Simulation summary

Formula  Space group  System  experiment  Functional  Remark  Result
Cd5MnPt6  Immm  -  -  r2SCAN meta-GGA  -  calculated density 14.83 g/cc; average nearest-neighbour interatomic distance 2.790 angstrom; lattice parameter a 4.193 angstrom; lattice parameter b 7.616 angstrom; unit-cell edge length c 12.54 angstrom; ⟨d⟩ from the Cd site to its 12 NNs 2.880 angstrom
TiV4Mo  F-43m  -  -  TPSS  -  volume per atom 14 A^3/atom
Ta5Rh  C2/m  -  -  DFT (PBEsol)  -  volume per atom 17 A^3/atom
magnesium tantalate  C2/m  -  -  DFT (PBEsol)  doubtful  m_e* 1.47 m_e
TiNbPt14  P-1  -  -  SevenNet-0 (machine-learned potential)  -  G_H 42.19 GPa; Young's modulus (Voigt–Reuss–Hill average) 119.1 GPa; polycrystalline Poisson's ratio ν (Hill average) 0.412; polycrystalline longitudinal sound velocity 3.853 km s⁻¹; speed of sound (shear waves, polycrystal) 1.492 km s⁻¹; Debye temperature Θ_D from the average sound velocity 201.0 K
C22H12S2  P2_1  at a pressure of 6 GPa  -  r2SCAN+D3(BJ)  -  longest C–X distance (X = first-shell neighbor) 1.432 angstrom; ΔV/V_0 -20.02 %
KAuSe2  P4/mbm  -  volume 27.16 Å³/atom (diffraction)  LAK  -  volume per atom 29 A^3/atom
CaAl2As2  R-3m  -  -  DFT-LDA  without LO-TO splitting  highest-frequency Γ mode without LO–TO splitting 435 cm⁻¹
Fe3Pt12Al  P4/mmm  -  -  PET-OMat-S (machine-learned potential)  not the ground state  G_H 76.72 GPa; Young's modulus (Voigt–Reuss–Hill average) 204.9 GPa; elastic stiffness c11 277.6 GPa; elastic stiffness c12 170.9 GPa; elastic stiffness c13 172.3 GPa; elastic stiffness c33 277.8 GPa
2H-TaS2  P63/mmc  +1% biaxial strain in the (0001) plane  -  mBEEF  -  density of electronic states g(E) within roughly 0.2 eV on either side of the Fermi level 0.809 states/eV per atom
CuTePSe  R3m  -  -  DFT-LDA  doubtful: it includes the strain energy of another functional's geometry  E_f 0.2 eV atom⁻¹
Mn3Ir  I4/mmm  +2.4% biaxial strain in the (001) plane  -  PBEsol+DMFT  -  largest long-lived d-shell local moment in the paramagnetic state 1.287 μB; maximum equal-time d-shell moment 2.416 μB; effective mass enhancement 2.571